Compound & Symmetry & Case & Method & Volume [Å³ per atom] & lab value \\
\hline
hexagonal zinc telluride & P6$_{3}$mc & - & r²SCAN & 29 & volume = 27.59 Å³/atom (diffraction) \\
CoMn & R-3m & - & r²SCAN+rVV10 & 10 & - \\
ZrSn$_{2}$S$_{2}$Se$_{4}$ & P3m1 & - & LDA & 24 & - \\
Ta$_{3}$Ge$_{5}$As & C2 & - & PET-MAD-S 1.6 (machine-learned potential) & 16 & - \\
magnesium germanium diphosphide (MgGeP$_{2}$) & I-42d & ε$_{biax}$ = +2% in the (100) plane & SevenNet-0 (machine-learned potential) & 23 & - \\
AuInTe2 & I-42d & - & SevenNet-0 (machine-learned potential) & 35 & - \\
Mo$_{2}$CuNi & Pmm2 & - & GGA-PBEsol & 13 & - \\
AlRu$_{2}$B$_{2}$ & P4/mbm & - & HSE03 & 10 & - \\
Pd$_{2}$AgSn$_{2}$ & P-3m1 & - & GGA-PBEsol & 19 & - \\
Ti2GaC & R-3m & - & MS-PBEl & 14 & - \\
SrMgCuZn & R3m & - & MACE-MPA-0 (machine-learned potential) & 25 & - \\
MgZrN2 & R-3m & +2% biaxial strain in the (0001) plane & r²SCAN & 12 & - \\
BaSrAlGe & Amm2 & - & HSE & 34 & - \\
Mg$_{3}$Pd$_{6}$AgAu$_{2}$ & C2/m & - & r²SCAN & 16 & - \\
HfNb$_{4}$ & C2/m & - & SG4 & 18 & - \\
Zr$_{3}$In$_{3}$Al$_{2}$ & P-62m & - & GGA-PBEsol & 20 & - \\
cadmium metastannate (CdSnO$_{3}$) & P2$_{1}$/m & - & WC & 15 & - \\
Ta5Cu & C2/m & - & HSE12s & 17 & - \\
KLiCu$_{2}$Se$_{2}$ & C2/m & - & HSE & 20 & - \\
ZrRhPtAu & Pmmm & - & optB86b-vdW & 16 & - \\
Ga$_{3}$P$_{2}$As & Imm2 & - & r²SCAN & 21 & - \\
wurtzite gallium monophosphide & P6$_{3}$mc & pressure: 0.5 GPa & PBEsol+D4 & 20 & GaP (F-43m) at ambient pressure: volume = 20.24 Å³/atom (diffraction) \\
LaYCN$_{2}$O$_{2}$ & P3m1 & - & LDA & 15 & - \\
Pt$_{7}$Ni$_{2}$ & P-31m & - & SevenNet-0 (machine-learned potential) & 15 & - \\